Computed values

Within LDA, manganese zirconium lead oxide (Mn2ZrPbO6) (#146) is found to have an average volume per atom of 11.3 Å³/atom. CaWO3 (Pm-3m) (at 2 GPa) was studied in PET-OMat-S (machine-learned potential), where its average volume per atom equals 13.3 Å³/atom. MoFeIn (I4mm) was studied in RPBE, where its average volume per atom equals 16.4 Å³/atom. As measured, ZrC (Fm-3m) at ambient pressure has a volume of 12.98 Å³/atom (298 K, diffraction). rock-salt ZrC (#225) (under an applied pressure of 20 GPa) was studied in PET-MAD-S 1.6 (machine-learned potential), where its average volume per atom equals 12.1 Å³/atom. LiScH2F2 (#160) was studied in PBE+D3(BJ), where its average volume per atom equals 10.4 Å³/atom. Measurements on unstrained BP (F-43m) find a volume of 11.68 Å³/atom (diffraction). Within GGA-PBE, zinc-blende BP (F-43m) (+3% uniaxial strain along [111]) is found to have an average volume per atom of 12.1 Å³/atom. Within GGA-PBEsol, scandium indium oxide (ScInO3) (#161) ((0001) biaxial strain, ε = +2.4%) is found to have an average volume per atom of 12.4 Å³/atom. Within GGA-PBE, gadolinium yttrium oxide (GdYO2) (#160) ((0001) biaxial strain, ε = +1%) is found to have an average volume per atom of 19.3 Å³/atom. Al2NP (P3m1) (-1.5% biaxial strain in the (10-10) plane) was studied in MACE-MPA-0 (machine-learned potential), where its average volume per atom equals 15.0 Å³/atom. AlBN2 (#160) was studied in GGA-PBE, where its average volume per atom equals 8.4 Å³/atom. zinc tin selenide (ZnSnSe2) (#99) was studied in rev-vdW-DF2, where its average volume per atom equals 26.3 Å³/atom. When unstrained TiCaO3 (I4/mcm) is measured, the volume is 11.76 Å³/atom (298 K, diffraction). Within GGA-PBEsol, tetragonal TiCaO3 perovskite (+2.25% [100] uniaxial strain) is found to have an average volume per atom of 11.2 Å³/atom. Within GGA-PBE, ordered GeS0.5Te0.5 (#8) ((100) biaxial strain, ε = -2%) is found to have an average volume per atom of 24.9 Å³/atom. In experiments on unstrained Sc3LaB4O12 (Cc), the volume is 11.10 Å³/atom (diffraction). Within PET-OMat-S (machine-learned potential), trigonal Sc3LaB4O12 (-1% [1-100] uniaxial strain) is found to have an average volume per atom of 11.4 Å³/atom. ordered W0.5Mo0.5O3 (#4) (-0.75% [010] uniaxial strain) was studied in PET-MAD-S 1.6 (machine-learned potential), where its average volume per atom equals 13.7 Å³/atom. In the lab, CdTe (F-43m) shows a volume of 34.01 Å³/atom (diffraction). cadmium telluride (CdTe) was studied in GGA-PBE, where its average volume per atom equals 36.3 Å³/atom. In experiments on unstrained CaNb2O6 (Pbcn), the volume is 12.41 Å³/atom (diffraction). calcium niobium oxide (CaNb2O6) (#136) ((001) biaxial strain, ε = -2.4%) was studied in PET-OMAD-S (machine-learned potential), where its average volume per atom equals 12.1 Å³/atom. rubidium calcium indium phosphide (RbCaInP2) (#115) ((001) biaxial strain, ε = +1.2%) was studied in GGA-PBE, where its average volume per atom equals 36.0 Å³/atom. Measurements on InNaCs2F6 (Fm-3m) find a volume of 17.65 Å³/atom (diffraction). Within PET-OMat-S (machine-learned potential), InNaCs2F6 double perovskite is found to have an average volume per atom of 18.6 Å³/atom. Within LAK, PbB2SnO6 (R-3) is found to have an average volume per atom of 12.3 Å³/atom. Experiment gives unstrained BiBa2SbO6 (R-3) a volume of 15.66 Å³/atom (diffraction). rhombohedral double perovskite BiBa2SbO6 ((10-10) biaxial strain, ε = -0.8%) was studied in MACE-MPA-0 (machine-learned potential), where its average volume per atom equals 16.2 Å³/atom. HfZr3SSe7 (P3m1) was studied in PBE+D3(BJ), where its average volume per atom equals 24.0 Å³/atom. Within vdW-DF-cx, Cu4SeTe3 (P4mm) is found to have an average volume per atom of 21.3 Å³/atom. Within GGA-PBE, lithium tin fluoride (Li2SnF6) (#162) (-0.5% [11-20] uniaxial strain) is found to have an average volume per atom of 11.3 Å³/atom.